{"compound": "cubic pyrochlore AgSbO₃", "expt.": "volume 13.44 Å³/atom (298 K, diffraction)", "method": "HSE06+D3", "volume [Å³ per atom]": 13}